PET-OMAD-S (machine-learned potential) predicts that TaSiAs in P4/nmm (+0.5% biaxial strain in the (001) plane) has a cell volume per atom of 16 Å^3/atom. Measurements on unstrained TaSiAs (P4/nmm) find a volume of 16.03 Å³/atom (diffraction).